Ca2FeMoSb4 (P-4m2), at 6 GPa by DFT (PBE) -> N(E) within ~0.2 eV of E$_{F}$ 0.508 states/eV per atom, electron spin polarization in an energy window around E$_{F}$ -9.31 %, largest local spin magnetic moment μ$_{spin}$ 2.290 μ_B
Ni3Al (P-6m2) by LAK -> N(E) within ~0.2 eV of E$_{F}$ 0.830 states/eV per atom, ⟨v$_{F}$⟩ 3.325 10⁵ m/s, electron spin polarization in an energy window around E$_{F}$ -56.30 %, largest local spin magnetic moment μ$_{spin}$ 0.880 μ_B; vs measured: Ni3Al (cubic Cu3Au type (L1_2), Pm-3m): ordered moment 0.075 μB (for Ni, magnetisation)
TiTaHfN$_{3}$ (Imm2, No. 44) by DFT (PBEsol) -> N(E) within ~0.2 eV of E$_{F}$ 0.361 states/eV per atom
ZnMn$_{6}$GeC$_{2}$ (P4/mmm, No. 123) by r2SCAN meta-GGA -> N(E) within ~0.2 eV of E$_{F}$ 0.566 states/eV per atom, electron spin polarization in an energy window around E$_{F}$ -27.05 %, largest local spin magnetic moment μ$_{spin}$ 2.472 μ_B
Na2WF4Cl2 (P4/mmm) by DFT (PBE) -> N(E) within ~0.2 eV of E$_{F}$ 0.870 states/eV per atom
Sn$_{2}$AlAgLa$_{4}$ (C2/m, No. 12) by revPBE -> N(E) within ~0.2 eV of E$_{F}$ 0.835 states/eV per atom
Cd$_{3}$B$_{2}$Pb$_{3}$C$_{2}$ (P$\bar{6}$m2, No. 187) by AM05 -> N(E) within ~0.2 eV of E$_{F}$ 0.404 states/eV per atom
WTaN$_{2}$ (Pmm2, No. 25), +3% biaxial strain in the (100) plane, other dimensions held by DFT-LDA -> N(E) within ~0.2 eV of E$_{F}$ 0.435 states/eV per atom, ⟨v$_{F}$⟩ 4.594 10⁵ m/s
Mn$_{2}$STe (R$\bar{3}$m, No. 166) by DFT (PBEsol) (remark: not the ground state) -> N(E) within ~0.2 eV of E$_{F}$ 0.609 states/eV per atom, ⟨v$_{F}$⟩ 4.066 10⁵ m/s, electron spin polarization in an energy window around E$_{F}$ -21.07 %, largest local spin magnetic moment μ$_{spin}$ 3.795 μ_B
MoMg$_{2}$N$_{2}$F (P$\bar{6}$m2, No. 187) by rSCAN -> N(E) within ~0.2 eV of E$_{F}$ 0.324 states/eV per atom
B2 cobalt monosilicide by TPSS -> N(E) within ~0.2 eV of E$_{F}$ 0.726 states/eV per atom, electron spin polarization in an energy window around E$_{F}$ -61.13 %, largest local spin magnetic moment μ$_{spin}$ 0.676 μ_B
TaTiSiGe (Cm, No. 8), +3.6% shear strain between [001] and [010] by revPBE -> N(E) within ~0.2 eV of E$_{F}$ 0.498 states/eV per atom, ⟨v$_{F}$⟩ 4.346 10⁵ m/s, strain energy 3.543 meV atom⁻¹, shear component of the stress tensor 1.853 GPa